Calculations on clinopyroxene CaMgGe2O6 with HSE06 hybrid DFT yield a min[E_CB2(k) − E_CB1(k)] for k near the CBM (HSE06, up to 5 eV) of 2.06 eV.
With r²SCAN+rVV10, we obtain for NbTe4 (P4/mcc) an E_surf for the lowest-energy termination of the most easily formed face of 0.27 J/m^2 and a work function of the most stable termination of the lowest-energy surface of 4.86 eV.
Calculations on Sr7MgTi12O32 (strontium magnesium titanium oxide) (No. 8) with HSEsol yield a calculated bandgap of 4.3 eV.
With r2SCAN meta-GGA, we obtain for Bi6OsO12 (R-3) a magnetization M of 0.0 μ_B/atom.
Calculations on Sr2Ta2O7 (strontium tantalum oxide) (No. 36) with r²SCAN+rVV10 yield a theoretical density of 7.10 g/cc, a signed distance to the hull of all other phases (positive above) of -4 meV/atom and a cohesion energy of 7.06 eV/atom.
Calculations on the (0001) facet of Zn2FeCr3O8 (zinc iron chromium oxide) (No. 166) with r2SCAN meta-GGA yield a γ_surf of 1.7 J/m^2.
Calculations on Sc3IrAl3Si2 (scandium iridium aluminum silicide) (No. 189) with r2SCAN meta-GGA yield a magnetization M of 0.0 μ_B/atom.
Calculations on the (102) surface of Ag16BiIn7B8S32 (I-4) with r2SCAN meta-GGA yield a γ_surf of 0.4 J/m^2.
With r2SCAN meta-GGA, we obtain for the (010) facet of NbPdB (niobium palladium boride) (No. 63) a workfunction of 4.7 eV.
Calculations on the Ca2GeO4(111) surface (No. 55) with r2SCAN meta-GGA yield a γ_surf of 0.8 J/m^2.
With r2SCAN meta-GGA, we obtain for CuFeIrS4 (copper iron iridium sulfide) (No. 74) a modulus of rigidity (G) of 46 GPa and an E of 122 GPa.
As measured, Ag2PbGeS4 (Ama2) has a band gap of 1.82 eV (absorption onset). Calculations on Ag2PbGeS4 (No. 40) with HSE06 hybrid DFT yield a calculated minimum direct band gap of 2.30 eV and a calculated band gap with SOC of 1.81 eV.
With GW (G0W0@r²SCAN), we obtain for NaSc3(H2PO3)6(HPO3)2 (No. 2) a calculated bandgap of 9.2 eV.
Experiment gives ZnTe (F-43m) a band gap of 2.26 eV (bulk). Calculations on ZnTe (zinc telluride) (No. 181) with HSE06 hybrid DFT yield a calculated bandgap of 1.4 eV.
With the study of a defect (r²SCAN+rVV10, along one configuration coordinate), we obtain for the Si_O defect in α-PtO2 (No. 164) a FWHM of the defect emission band at 300 K of 0.24 eV and a defect electron-phonon coupling strength (Huang-Rhys S) of 3.5.
With r2SCAN meta-GGA, we obtain for delafossite AgCoO2 (No. 166) (spin-unpolarized) a calculated minimum direct band gap of 1.31 eV.
With r2SCAN meta-GGA, we obtain for the Mg-Au-Cd compound Mg5Au2Cd4 (No. 55) a theoretical density of 7.27 g/cc, a signed distance to the hull of all other phases (positive above) of 5 meV/atom, a cohesion energy of 2.08 eV/atom and a density of states at the Fermi energy of 0.29 per eV per atom.
With r2SCAN meta-GGA, we obtain for cubic CdO2 a minimum directional electron effective mass of 2.51 m_e, an electron effective mass in the heaviest direction of 2.51 m_e, an energy of the next band above the CBM at the same k-point, relative to the CBM of 1.68 eV, a minimum interband spacing to the next-higher band over near-edge electron states of 1.11 eV, an energy of the lowest opposite-spin conduction state above the conduction band minimum of 0.00 eV and a minimum eigenvalue of the hole effective-mass tensor of 1.24 m_e.
With r2SCAN meta-GGA, we obtain for the W-Ga compound W31Ga (No. 225) a magnetization M of 0.0 μ_B/atom.
Calculations on the (011) surface of CsTbZnSe3 (Cmcm) with r2SCAN meta-GGA yield a γ_surf of 0.4 J/m^2.
Calculations on Ca2BeP2 (Cmc21) with HSE06 hybrid DFT yield a heat of formation of -1.0 eV/atom.
In experiments on TlGaTe2 (I4/mcm), the volume is 30.48 Å³/atom (diffraction). Calculations on TlGaTe2 (I4/mcm) (no spin) with r2SCAN meta-GGA yield a V/N of 31 A^3/atom.
Calculations on PNF2 (No. 36) with HSE06 hybrid DFT yield a calculated bandgap of 7.7 eV.
With r²SCAN+rVV10, we obtain for MgTi3N4 (magnesium titanium nitride) (No. 139) a bulk modulus B of 271 GPa.
With r2SCAN meta-GGA, we obtain for Sc2SbTe (No. 166) a heat of formation of -1.2 eV/atom.
Calculations on the (0001) facet of Sc-Co-Ni compound Sc4CoNi2 (No. 166) with r2SCAN meta-GGA yield a DFT-r2SCAN adsorption energy of atomic fluorine of -2.345 eV.
Calculations on the (001) surface of Y3GaO (Pnma) with r²SCAN+rVV10 yield a workfunction of 2.8 eV.
With r2SCAN meta-GGA, we obtain for ErCd3 (Cmcm) a heat of formation of -0.3 eV/atom.
With r²SCAN+rVV10, we obtain for the (10-10) facet of Dy3CuSnSe7 (dysprosium copper tin selenide) (No. 173) a γ_surf of 0.7 J/m^2.
Calculations on hollandite-type KAlTi3O8 (No. 8) with the study of doping limits (r²SCAN, against HSE06's band edges) yield an n-type doping limit (E_CBM − EF) of 0.40 eV and a Fermi-level limit for hole doping, measured upward from the top of the valence band of 2.14 eV.
With r2SCAN meta-GGA, we obtain for the (01-15) facet of Sr3La4O9 (strontium lanthanum oxide) (No. 146) a γ_surf of 0.8 J/m^2.
Calculations on the (210) facet of ZrPtSi (zirconium platinum silicide) (No. 62) with the study of adsorption in HSE06+D4 (starting from r²SCAN's structures) yield an energy of adsorption of hydrogen from D4-corrected HSE06 of -0.59 eV.